Calculated properties

Calculations on PdPbBi in I4mm (+0.5% biaxial strain in the (001) plane) with LDA (VWN) yield a calculated energy band gap of 0.0 eV. With r²SCAN, we obtain for B2 NiAl in Pm-3m (-1.6% uniaxial strain along [001]) a calculated energy band gap of 0.0 eV. Measurements on unstrained NiAl (CsCl structure, Pm-3m) find a band gap of 0 eV (metallic, no gap). With LDA, we obtain for ScAg2 in I4/mmm a calculated energy band gap of 0.0 eV. Calculations on MgZn3O4 in P3m1 ((10-10) in-plane biaxial strain of -1.5%, no out-of-plane cell relaxation) with GGA-PBEsol yield a calculated energy band gap of 1.0 eV. When Mg0.25Zn0.75O (alloy, wurtzite, P63mc) is measured, the band gap is 3.8 eV (film, 300 K, optical absorption). Calculations on Ba2PbWO6 in I4/m (using the Ba2CaWO6 cell parameters) with GGA-PBE yield a calculated energy band gap of 1.5 eV. With LDA, we obtain for Ti2CrCN2 in P-3m1 (-2.25% biaxial strain in the (11-20) plane) a calculated energy band gap of 0.0 eV. With GW (G0W0 from PBE), we obtain for zinc blende SiGe (+0.75% (001) biaxial strain) a calculated energy band gap of 0.9 eV. Experimentally, Si0.5Ge0.5 (alloy, amorphous) has an optical gap of 1.45 eV (film, hydrogenated a-Si,Ge:H, about 50 at.% Ge, glow discharge, Tauc plot). Calculations on InGaSeS in P3m1 with GW (G0W0 from PBE) yield a calculated energy band gap of 1.4 eV. Calculations on LiAgCl2 in R-3m (+1.6% uniaxial deformation along [1-100]) with GGA-PBEsol yield a calculated energy band gap of 2.4 eV. Calculations on KLiNb2O6 in R32 with HSE06@PBE yield a calculated energy band gap of 3.8 eV. With GGA-PBEsol, we obtain for NbMoNi4Al2 in P4/mmm (strained +1.5% in shear between [001] and [100]) a calculated energy band gap of 0.0 eV. With MS2, we obtain for WMoRu5Ir in Amm2 (strained +1.2% in shear between [100] and [001]) a calculated energy band gap of 0.0 eV. With LDA, we obtain for Na2CuClBr2 in P3m1 a calculated energy band gap of 1.4 eV. With SCAN, we obtain for ScZnAlO4 in R3m (-3% (0001) biaxial strain) a calculated energy band gap of 3.7 eV. With HSEsol, we obtain for H2YGaO4 in Pm ((001) in-plane biaxial strain of -3%, no out-of-plane cell relaxation) a calculated energy band gap of 5.1 eV. Calculations on Co4Hf4Si7 in I4/mmm with r²SCAN yield a calculated energy band gap of 0.0 eV.